Simulation summary

Q: What does r²SCAN's bands fitted to HSE06's (with spin-orbit coupling) give for Ag3AuIn2Ga2Te8 (space group P-4, no. 81) (temperature: 900, bands: hse06, doping: 19)?
A: The signed HSE06+SOC energy gap of the underlying bands (negative = overlap) is 0.69 eV.

Task: estimate the r²SCAN+rVV10 result for cubic boron nitride (temperature: 300, grain: 20).
Answer: κph ∥ c (300 K, BTE, r2SCAN) 867.82 W/(m K)
In experiments on BN (F-43m), the thermal conductivity is 760 W/(m K) (300 K).

Q: What does r²SCAN give for Cu3ZnMnS5 (space group R3m, no. 160)?
A: The B0 is 81 GPa.

Q: What does G0W0 with spin-orbit coupling give for half-Heusler ZrPdPb?
A: The computed E_gap is 0.55 eV.

Q: What does strained cells' stresses (r²SCAN) give for Y3Au3Sb4 (space group I-43d, no. 220) (temperature: 300, bands: hse06, carriers: electrons, doping: 19)?
A: The P-wave modulus (AMSET input) is 141 GPa.

Q: What does r²SCAN give for the (10-1) facet of MnFeGe2 (space group P2_1, no. 4)?
A: The specific surface energy is 1.02 J m-2.

Q: What does r²SCAN give for the (010) facet of SmAcBe2O5 (space group C2, no. 5)?
A: The specific surface energy is 1.28 J m-2.

Task: estimate the r²SCAN+rVV10 result for the (111) surface of KSnAsTe (space group P4/mbm).
Answer: specific surface energy 0.46 J m-2

Q: What does r²SCAN give for YZrTe2 (space group R-3m)?
A: The E_f is -1.08 eV per atom.

Task: estimate the r²SCAN result for MnFeSi2 (space group P21).
Answer: largest site-resolved magnetic moment 2.22 Bohr magnetons, magnetic polarization J 0.79 T, Fermi-level spin polarization magnitude 74 % and FM stabilisation energy against the most favourable competing order 8 meV per magnetic atom

Task: estimate the r²SCAN result for the (112) surface of DyNiB4 (space group I4/mmm) (no spin).
Answer: specific surface energy 2.39 J m-2

Task: estimate the G0W0@r²SCAN result for Ta2WOs (space group Fm-3m, no. 225).
Answer: hot-electron lifetime at 2 eV (G0W0) 15.3 fs, single-shot GW inelastic MFP of excited electrons at 2 eV 7.5 nm, single-shot GW inelastic MFP of excited electrons at 5 eV 1.3 nm, G0W0 quasiparticle lifetime of holes 2 eV below the Fermi level 14.5 fs and inelastic scattering length of holes at 2 eV in the G0W0 approximation 6.7 nm